Computed values

Within MACE-MPA-0 (machine-learned potential), AlYZnSeTe3 (#1) is found to have a volume of 31.5 Å³/atom.

Within DFT (r2SCAN), the Ti-Zn-Ga compound Ti2ZnGa (#123) is found to have a volume of 15.3 Å³/atom.

Within SevenNet-l3i5 (machine-learned potential), the strontium rhodium copper antimonide Sr2Rh4CuSb3 (#115) is found to have a volume of 21.4 Å³/atom.

Within DFT (r2SCAN), Cr3Ge (Pm-3n) is found to have a volume of 11.7 Å³/atom.

the barium strontium oxide BaSr3O8 (#69) was studied in PET-OMAD-S (machine-learned potential), where its volume equals 15.6 Å³/atom.

Within SevenNet-0 (machine-learned potential), the Nb-Ni-Co-Al compound NbNi2CoAl2 (#51) is found to have a volume of 12.7 Å³/atom.

Within DFT (PBEsol), Cu2GeSb2 (I-42d) is found to have a volume of 22.7 Å³/atom.

HfAg2S2Se (#12) was studied in DFT (PBEsol), where its volume equals 21.7 Å³/atom.

PbMg7S6Se2 (P3m1) was studied in SevenNet-l3i5 (machine-learned potential), where its volume equals 25.4 Å³/atom.

Within DFT (PBEsol), V3GeN (Cmcm) (+1.2% biaxial strain in the (001) plane) is found to have a volume of 11.7 Å³/atom.

Within r2SCAN+D4, CH7N7O4 (#7) (-1% isotropic strain within the (001) plane) is found to have a volume of 8.9 Å³/atom. Measurements on unstrained CH7N7O4 (Pc) find a volume of 9.59 Å³/atom (293 K, diffraction).

Nb2MoRu4Ag (P4/mmm) (-1% biaxial strain in the (001) plane) was studied in DFT (r2SCAN), where its volume equals 15.3 Å³/atom.